## Li2Zn3O4 [Cmcm]
r²SCAN results
cell volume per atom: 10.8 Å3/atom

## A15 GaMo$_3$
GGA-PBE results
cell volume per atom: 15.3 Å3/atom
lab value: volume 15.11 Å³/atom (300 K, diffraction)